CrIr5 (P-62m)
functional: HSE06
energy of formation: 0.1 eV per atom

monoclinic MgHgZnCdTe$_4$ (Cm), (010) biaxial strain, ε = -1%
functional: SevenNet-l3i5 (machine-learned potential)
remark: without LO-TO splitting
top optical phonon: 228 cm⁻¹

Ca2Se3 (I41md)
functional: PET-OMat-S (machine-learned potential)
volume: 25 Å³ per atom

RbCd2BO3BrCl (R3)
functional: AM05
calculated band gap: 2.7 eV

tetragonal K$_2$TlTaSe$_4$ (I$\bar{4}$2m)
functional: PBEsol
energy of formation: -0.9 eV per atom

tetragonal ScGaAl (P4/nmm)
functional: r²SCAN
density: 4.300 g/cm³
mean distance to the nearest neighbour: 2.731 Å
lattice constant a: 3.946 Å
lattice constant c: 7.028 Å
mean distance from the Sc site to its 9 nearest neighbours: 2.952 Å

orthorhombic Ta$_3$MoAsP$_3$ (Amm2)
functional: r2SCAN+D3(BJ)-ATM
volume: 16 Å³ per atom

La2AuO2 (I4/mmm), on the lattice of Y2AuO2
functional: r²SCAN
density of states within about 0.2 eV of the Fermi level: 0.305 states/eV per atom
Drude plasma energy (mean over directions): 3.428 eV
Drude plasma energy (in the basal plane): 4.170 eV
Drude plasma energy (along c): 0.683 eV
resistivity times mean free path, ρλ (mean over directions): 22.78 10⁻¹⁶ Ω m²
resistivity times mean free path, ρλ (in the basal plane): 15.37 10⁻¹⁶ Ω m²

rhombohedral KCoS$_2$ (R3m)
functional: PBEsol
elastic constant C13: 37.30 GPa
elastic constant C33: 118.2 GPa
elastic constant C44: 35.45 GPa
Poisson's ratio (Hill average): 0.259
longitudinal speed of sound in a polycrystal: 5.886 km/s
transverse speed of sound in a polycrystal: 3.356 km/s

trigonal Ba$_2$ZnAu (P3m1)
functional: r²SCAN
calculated band gap: 0.0 eV

BaMg5P4 (P-3m1)
functional: SG4
volume: 22 Å³ per atom

Li2MgHgAs2 (P-4m2)
functional: SOGGA
energy of formation: -0.5 eV per atom

rhombohedral Al$_4$Ga$_2$Sb$_5$As (R3)
functional: MACE-MPA-0 (machine-learned potential)
transverse speed of sound in a polycrystal: 2.413 km/s
elastic Debye temperature: 261.9 K

BaMgAg2Al (I-4m2)
functional: HISS
density of states within about 0.2 eV of the Fermi level: 0.434 states/eV per atom

orthorhombic InTaO$_4$ (Cmmm), shear strain of +4.5% between the [010] and [100] directions
functional: HISS
calculated band gap: 5.0 eV

SrMg2InSn (I4mm), +3.6% shear strain between [110] and [001]
functional: HSE06
lowest optical phonon at the zone centre (negative if imaginary): 72.35 cm⁻¹

trigonal Zn$_2$STe (P3m1), uniaxial ε_[0001] = +3%, ε$_⊥$ = 0
functional: PBEsol
energy relative to the unstrained cell: 6.499 meV/atom
uniaxial stress, positive in tension: 3.431 GPa

tetragonal SnGeSe$_4$ (P$\bar{4}$2c)
functional: WC
calculated band gap: 0.3 eV

orthorhombic Zr$_2$WGe$_2$Si$_4$ (C222), lattice fixed to that of Ta$_2$WGe$_2$Si$_4$
functional: r²SCAN
mean distance to the nearest neighbour: 2.576 Å
mean distance from the Zr site to its 14 nearest neighbours: 2.867 Å

orthorhombic SnPSe (Immm)
functional: r²SCAN
remark: doubtful: the gap is so narrow that the bands may be inverted
mean electron mass: 0.35 electron masses

rhombohedral CaPbSe$_2$ (R$\bar{3}$m)
functional: GLLB-SC
hole mass (harmonic mean over directions): 0.357 m_e

orthorhombic InAl$_5$Sb$_6$ (C222)
functional: r²SCAN
volume: 30 Å³ per atom

orthorhombic TiAl$_2$ (Cmmm)
functional: EAM (force field)
volume: 17 Å³ per atom
measured: volume = 16.09 Å³/atom (diffraction)

cubic HfIrSn (F$\bar{4}$3m)
functional: SCAN
volume: 21 Å³ per atom